Computed values

Task: estimate the DFT (r2SCAN) result for Rb2NaOsO6 (Imm2).
Answer: magnetic moment per atom 0.00 μB/atom

Task: estimate the r2SCAN+rVV10 result for Ti6RuCu3 (P4mm).
Answer: magnetic moment per atom 0.00 μB/atom

Q: What does r2SCAN+rVV10 give for BaTm2O4 (Fd-3m)?
A: The density is 7.69 g/cm^3.

In experiments on GeS (Pnma), the volume is 20.48 Å³/atom (diffraction).
Task: estimate the rev-vdW-DF2 result for orthorhombic GeS (Pnma).
Answer: atomic volume 21.4 Å³ per atom

Q: What does r2SCAN+rVV10 give for HfSiTe (P4/nmm)?
A: The magnetic moment per atom is 0.00 μB/atom.

Task: estimate the hybrid DFT (HSE06) result for NaCu2P (R-3m).
Answer: calculated band gap 1.15 eV

Q: What does r2SCAN+D3 give for Na3Bi3O8 (P2/m)?
A: The density is 6.18 g/cm^3 and the E_hull (compound itself excluded from the hull) is 116 meV per atom.

Task: estimate the DFT (r2SCAN) result for PbHfF7 (Pm).
Answer: magnetic moment per atom 0.00 μB/atom

Task: estimate the DFT (r2SCAN) result for Pb2TiVO6 (I4mm).
Answer: highest magnetic moment on any atom 0.69 μ_B, Js 0.00 T and energy gain of the FM state over the most stable alternative spin configuration -10 meV per magnetic atom

Q: What does DFT (PBE) give for Lu3SnN (Pm-3m)?
A: The calculated band gap is 0.00 eV.

Q: What does r2SCAN+D4 give for H4P2O3 (P1)?
A: The magnetic moment per atom is 0.00 μB/atom.

Q: What does DFT (PBEsol) give for Rb2SmScTe4 (R-3m) (remark: 4f levels left out)?
A: The calculated smallest valence-to-conduction band separation at the same k-point is 1.38 eV.

Task: estimate the DFT (PBE) result for La3Cr4O12 (Pmmm).
Answer: atomic volume 11.8 Å³ per atom

Task: estimate the DFT (PBEsol) result for VMn4P4 (I4/m).
Answer: E_form -0.62 eV atom⁻¹

Q: What does PBEsol+DMFT at 600 K give for BaCo2O3 (Imm2) (double counting: following, kelvin: 600)?
A: The magnetic-ion contribution to the states at the poorer edge of the DMFT gap (0 if there is no gap or a wide band sets it) is 0.0 % and the site-averaged persistent magnetic moment μ_Co in DMFT is 2.9 μ_B.

Task: estimate the r2SCAN+U result for KNaMg2F6 (Fm-3m).
Answer: atomic volume 12.2 Å³ per atom